Calculated properties

1. Lu2MgTiO6 (Cm): r2SCANh calculated energy gap 3.15 eV
2. RbNaPdH2 (P4/nmm): HSE06 calculated energy gap 0.95 eV
3. PtRhTe2I2 (C2/m): HSE06 calculated energy gap 0.82 eV
4. ordered LaI2.25Br0.75 (Pmm2): HSE06 calculated energy gap 2.85 eV
5. Cs2GaSbBr6 (Fm-3m): rev-vdW-DF2 calculated energy gap 0.25 eV
6. KPtIO6 (P312): HSE06 calculated energy gap 3.91 eV
7. Sc2TiSi (I-4): r2SCAN calculated energy gap 0.00 eV
8. Li2BaCdAs2 (P2/m): HSE06 calculated energy gap 1.00 eV
9. Tl2HgI4 (Ama2): r2SCAN+rVV10 calculated energy gap 2.28 eV
10. CdCO3 (Pnma): HSE06 calculated energy gap 4.74 eV
11. SrBi2O4 (C2/m): HSE06 calculated energy gap 3.73 eV
12. CsNbF6 (Fm-3m): HSE06 calculated energy gap 7.92 eV
13. Li2SnBr6 (R-3): HSE06 calculated energy gap 3.17 eV
14. NaInSe2 (R-3m): GW (G0W0@r2SCAN) calculated energy gap 2.27 eV
15. SrZn2P2 (I4/mmm): HSE06 calculated energy gap 0.93 eV [measured: SrZn2P2 (P-3m1): band gap 1.7 eV (powder, diffuse reflectance)]
16. NaBaAlP2 (Cmme): HSEsol calculated energy gap 1.46 eV